CsTl4H5 [R-3m] by LDA → DOS near EF (about ±0.2 eV) 0.148 states/eV per atom
Pt9MnZr2 [P4/mmm] by r2SCAN → a-axis length 3.995 Å, unit cell dimension c 11.92 Å, D_calc 17.40 g/cm3, mean nearest-neighbor separation 2.802 Å
zinc-blende InP [F-43m] by r²SCANh → calculated direct gap Eg,dir 1.591 eV [experiment: band gap = 1.34 eV (zincblende, 300 K, direct)]
FeRuGa [Amm2] by r2SCAN → calculated band gap 0.00 eV
ScLu3Ca2O8 [Cm] by MACE-MPA-0 (machine-learned potential) → bulk modulus K 134 GPa
Mg4ZnSeTe4 [Cm], +0.75% biaxial strain in the (001) plane by HSE06 → calculated direct gap Eg,dir 2.852 eV, strain energy 0.611 meV/atom, mean in-plane stress σ∥ (positive = tensile) 0.416 GPa
CuFeO2 [C2/m], +2.4% biaxial strain in the (001) plane, other dimensions held by PBEsol → net magnetization 0.00 μB per atom [experiment: unstrained CuFeO2 (delafossite, rhombohedral, R-3m): saturation moment per atom = 1.25 μB (powder, in a saturating field, 8 K, pulsed-field magnetization)]
Sn4Ge5Si5 [R3m], biaxial ε∥ = +2%, (0001) plane by PBEsol → volume per atom 25.7 A^3/atom
C2HgN2Se2 [P2_1/c] by r²SCAN+D3(BJ) → average electron effective mass 1.05 m0
GaAg2Au2 [C2/c] by PBEsol → ΔHf -0.10 eV/atom
W8Al [I4/mmm] by EAM (force field) → volume per atom 16.1 A^3/atom
Co3Si2 [R-3m], in the Co3Ge2 lattice by PBEsol → net magnetization 0.17 μB per atom